First-principles data

1. W4Ta (space group R-3m, no. 166): PBEsol heat of formation -0.1 eV atom⁻¹
2. Y2ZrNi4Si6 (space group I4/mmm, no. 139): PBE heat of formation -0.7 eV atom⁻¹
3. metacinnabar (HgS): PBEsol heat of formation -0.2 eV atom⁻¹; vs measured: formation enthalpy = -46.7 kJ/mol (298.15 K, critically selected value)
4. HfWO5 (space group Pmn2_1, no. 31): PBE (remark: doubtful: it includes the strain energy of another functional's geometry) heat of formation -2.6 eV atom⁻¹
5. LiBeP (space group P4/nmm, no. 129): PBEsol (remark: doubtful: it includes the strain energy of another functional's geometry) heat of formation -0.6 eV atom⁻¹
6. MgSc2S4 thiospinel, input structure in space group I41/amd: PET-OMat-S (machine-learned potential) heat of formation -1.8 eV atom⁻¹
7. ZrSiC2 (space group R3m, no. 160): PBEsol heat of formation 0.0 eV atom⁻¹
8. ordered Sn0.5Ge0.5Te (space group R-3m, no. 166): PBE heat of formation -0.2 eV atom⁻¹